DFT results

compound & space group & case & functional & remark & volume per atom [Å^3/atom] & measured \\
\hline
NbWS4 & No. 187 & - & r2SCAN+D3(BJ)-ATM & - & 18.9 & - \\
Na2VAlO4 & C2/m & spins alternating (010) planes & GGA-PBE & - & 10.2 & - \\
BAl7N8 & No. 6 & - & PET-OMat-S (machine-learned potential) & - & 10.0 & - \\
Mn3Ni3AsP2 & No. 174 & - & GGA-PBEsol & - & 11.4 & - \\
SnP3 & R-3m & - & PET-OMat-S (machine-learned potential) & - & 21.4 & volume = 20.65 Å³/atom (diffraction) \\
Ba2LaRuO6 & No. 148 & at 10 GPa & GGA-PBE & - & 14.9 & Ba2LaRuO6 (P-1) at ambient pressure: volume = 15.59 Å³/atom (diffraction) \\
tetragonal perovskite SrRuO3 & No. 140 & +2% uniaxial strain along [110] & PET-OMat-S (machine-learned potential) & - & 12.5 & unstrained SrRuO3 (Pnma): volume = 12.08 Å³/atom (diffraction) \\
Ru2FeSi & Fm-3m & - & r²SCAN & - & 12.7 & - \\
ordered Ge0.5Si0.5O2 & No. 5 & +1.6% biaxial strain in the (001) plane & SevenNet-l3i5 (machine-learned potential) & - & 16.8 & - \\
ilmenite-type MnGeO3 & No. 148 & -1% uniaxial strain along [0001] & GGA-PBEsol & - & 10.4 & unstrained MnGeO3 (Pbca): volume = 12.07 Å³/atom (diffraction) \\
MgMn & No. 221 & - & GGA-PBEsol & not the ground state & 16.4 & - \\
KCrAs2S7 & No. 5 & - & SevenNet-0 (machine-learned potential) & - & 26.9 & - \\
LiMg6GaO8 & No. 123 & - & MACE-MPA-0 (machine-learned potential) & - & 9.6 & - \\
PdCu2AuSn2 & No. 107 & - & GGA-PBE & - & 18.0 & - \\
PdCuAuSn & No. 25 & -1.2% biaxial strain in the (100) plane & GGA-PBE & - & 16.9 & - \\
ordered Ga0.75Al0.25N & No. 215 & +0.5% uniaxial strain along [111] & GFN1-xTB (tight binding) & - & 12.8 & - \\